DFT results

Cs2 Cu1 H1 S2 [C2/m, no. 12]
functional: r2SCAN+rVV10
formation energy: -0.90 eV per atom

Al10 Ba7 [R-3m, no. 166]
functional: DFT-PBE
formation energy: -0.25 eV per atom

Co1 Ge3 Tb1 [I4mm, no. 107]
functional: DFT (r2SCAN)
formation energy: -0.49 eV per atom

Pr2 Pt1 [Pnma, no. 62]
functional: DFT (r2SCAN)
formation energy: -0.87 eV per atom

B3 H10 Na3 [Pm, no. 6]
functional: DFT (r2SCAN)
formation energy: -0.34 eV per atom

MgZnCr2O8 [C2/m]
functional: DFT (r2SCAN)
formation energy: -2.03 eV per atom

K2ZnBr4 [P21/m]
functional: DFT (r2SCAN)
formation energy: -1.60 eV per atom

orthorhombic Au2Pb
functional: DFT (r2SCAN)
formation energy: -0.06 eV per atom
expt.: Au2Pb (Fd-3m): formation enthalpy -9.29 kJ/mol (at 298 K, by solution calorimetry in liquid lead)